{"formula": "In3Ga3As4PSb", "sg": "No. 6", "xc": "PET-OMat-S (machine-learned potential)", "formation energy [eV per atom]": -0.23}
{"formula": "GaBAl4N6", "sg": "No. 8", "xc": "PBE+D3", "mean electron effective mass [electron masses]": 0.32}
{"formula": "stishovite (silica)", "sg": "No. 136", "case": "neutral C at an interstitial site (C_i), 24-atom cell, O-rich", "xc": "PBEsol", "formation energy [eV]": 9.32}
{"formula": "CuAl2S4", "case": "neutral Cu vacancy in a sheet, 28-atom cell, from the pure elements", "xc": "PBE+D3", "remark": "doubtful: it includes the strain energy of another functional's geometry", "formation energy [eV]": -0.05}
{"formula": "IrCo2Ga3", "sg": "P4/mmm", "case": "(110) surface, 4.1 Å film", "xc": "PBEsol", "work function [eV]": 4.86}
{"formula": "Co3Ag3Cu3In2Pd", "sg": "P3m1", "xc": "PBE", "density of states within about 0.4 eV of the Fermi level [states/eV per atom]": 0.658, "spin polarisation near the Fermi level [%]": -47.90, "largest spin moment on one atom [μB]": 1.678}
{"formula": "ordered Si0.75Ge0.25O2", "sg": "No. 5", "case": "neutral missing O atom (v_O) (site 3 of 4), 48-atom cell, from the pure elements", "xc": "SevenNet-0+D3(BJ) (machine-learned potential)", "formation energy [eV]": 5.36}
{"formula": "Li6VBr4Cl4", "sg": "No. 139", "xc": "PBEsol", "calculated band gap [eV]": 1.25}
{"formula": "WSTe", "sg": "No. 186", "case": "free-standing 2D crystal, 1 layer", "xc": "LDA", "calculated band gap [eV]": 1.30}
{"formula": "(11-20) ordered PbS0.5Se0.5 surface", "sg": "No. 160", "case": "4.2 Å film", "measured": "bulk PbS0.5Se0.5 (alloy, Fm-3m): band gap = 0.33 eV (300 K)", "xc": "HSE06@PBE", "calculated band gap [eV]": 2.21}
{"formula": "HgCdZn2S4", "sg": "P3m1", "case": "Cu substituting for Zn (site 2 of 2), 1 in 8", "xc": "PBEsol", "lattice constant a [Å]": 3.913, "lattice constant c [Å]": 13.12, "mean distance from the doped site to its 4 nearest neighbours [Å]": 2.302, "change in volume per atom [%]": -1.071}
{"formula": "(0001) InCu3O2 surface", "sg": "No. 166", "case": "16.2 Å film", "xc": "PBEsol", "work function [eV]": 4.61}
{"formula": "Cr2AgTe4", "sg": "No. 141", "xc": "PBEsol", "density of states within about 0.4 eV of the Fermi level [states/eV per atom]": 0.326, "spin polarisation near the Fermi level [%]": 39.53, "largest spin moment on one atom [μB]": 2.905}
{"formula": "MoVSSe3", "sg": "No. 156", "case": "P atom occupying a Se lattice site (P_Se) (site 1 of 3), under -1% of biaxial strain in the (0001) plane, 16.7% P", "xc": "PBE+D3(BJ)", "density of states within about 0.4 eV of the Fermi level [states/eV per atom]": 0.234, "spin polarisation near the Fermi level [%]": -18.65, "net spin moment of the cell [μB]": 0.679, "largest spin moment on one atom [μB]": 0.611}
{"formula": "ordered Mg0.4Cd0.6Te", "sg": "No. 8", "measured": "Mg0.4Cd0.6Te (alloy, F-43m): band gap = 2.35 eV (film, 5 K)", "xc": "HSE06@PBE", "calculated widest gap near the Fermi level [eV]": 1.931, "calculated gap between filled and empty levels [eV]": 1.931}
{"formula": "ScBiO2S", "sg": "No. 187", "case": "neutral missing O atom (v_O) (4-fold site), 30-atom cell, from the pure elements", "xc": "r2SCAN", "formation energy [eV]": 3.69}
{"formula": "GeCSi6", "sg": "No. 8", "xc": "revTPSS", "remark": "doubtful: it includes the strain energy of another functional's geometry", "energy of mixing from GeSi3 and CSi3 in the C2/m structure [meV/atom]": -134.3}
{"formula": "PbAs2Se2Te2", "sg": "No. 166", "case": "free-standing 2D crystal, 1 layer", "xc": "r²SCAN+rVV10", "electron affinity [eV]": 4.44}
{"formula": "ordered Cd0.25Mg0.75Se0.25Te0.5S0.25", "sg": "No. 25", "xc": "PET-MAD-S 1.6 (machine-learned potential)", "shear modulus (Hill average) [GPa]": 16.25, "Young's modulus (Hill average) [GPa]": 43.35, "highest zone-centre vibration of the computed cell [cm⁻¹]": 315.8, "energy of mixing from CdMg3SeTe3 and CdMg3SeS3 in the Pmm2 structure [meV/atom]": 13.97, "Poisson's ratio (Hill average)": 0.334, "longitudinal speed of sound in a polycrystal [km/s]": 4.077}
{"formula": "(010) PtPdSi surface", "sg": "No. 12", "case": "7.9 Å film", "xc": "r2SCAN", "work function [eV]": 5.04}
{"formula": "ordered Zr0.5Hf0.25Ti0.25O2", "sg": "No. 1", "xc": "PBEsol", "calculated band gap [eV]": 3.17}
{"formula": "BaZn2As2", "case": "thin (101)-oriented layer, about 8 Å thick (on the ordered crystal's own axes), with Bi for the outermost As", "xc": "PBEsol", "mean distance to the nearest neighbour [Å]": 2.683, "height between the outermost atoms [Å]": 7.689, "distance from a replaced site to the nearest atom of the rest of the film [Å]": 2.629}
{"formula": "NaNbO3", "sg": "R3m", "measured": "NaNbO3 (Pbcm): volume = 11.88 Å³/atom (diffraction)", "xc": "PBE", "volume [Å³ per atom]": 12.7}
{"formula": "1T-HfSe2", "sg": "P-3m1", "case": "Sn substituting for Hf, 1 in 9", "xc": "PBE+D3(BJ)", "lattice constant a [Å]": 3.737, "lattice constant c [Å]": 6.072, "mean distance from the doped site to its 6 nearest neighbours [Å]": 2.726, "change in volume per atom [%]": 0.770}
{"formula": "(110) B2 ruthenium aluminide surface", "sg": "No. 221", "case": "6.4 Å film", "xc": "PBEsol", "remark": "doubtful: it includes the strain energy of another functional's geometry", "surface energy [J/m²]": 2.50}
{"formula": "ordered BiIn0.5Ga0.5O3", "sg": "No. 146", "case": "Cd atom occupying a Bi lattice site (Cd_Bi) (3-fold site), 1 in 6", "xc": "RPBE+D3", "remark": "doubtful: it includes the strain energy of another functional's geometry", "substitution energy [eV]": 0.35}
{"formula": "BeZn2S2Se", "sg": "P3m1", "xc": "PBEsol", "formation energy [eV per atom]": -0.77}
{"formula": "chalcopyrite-type zinc germanium phosphide", "measured": "volume = 20.05 Å³/atom (diffraction)", "xc": "MACE-MPA-0 (machine-learned potential)", "volume [Å³ per atom]": 20.6}
{"formula": "SiGeO4", "sg": "C2221", "xc": "PBE", "static dielectric constant": 4.8}
{"formula": "AgTaO3", "sg": "R-3c", "case": "(11-20) surface, 10.9 Å film", "xc": "PET-OMat-S (machine-learned potential)", "surface energy [J/m²]": 0.63}
{"formula": "Fe3Co2", "sg": "Fmmm", "case": "(010) surface, 4.0 Å film", "xc": "PET-OMat-S (machine-learned potential)", "surface energy [J/m²]": 2.34}
{"formula": "B2AlAsSb2", "sg": "No. 156", "xc": "PBE0", "calculated widest gap near the Fermi level [eV]": 1.971, "calculated gap between filled and empty levels [eV]": 1.971}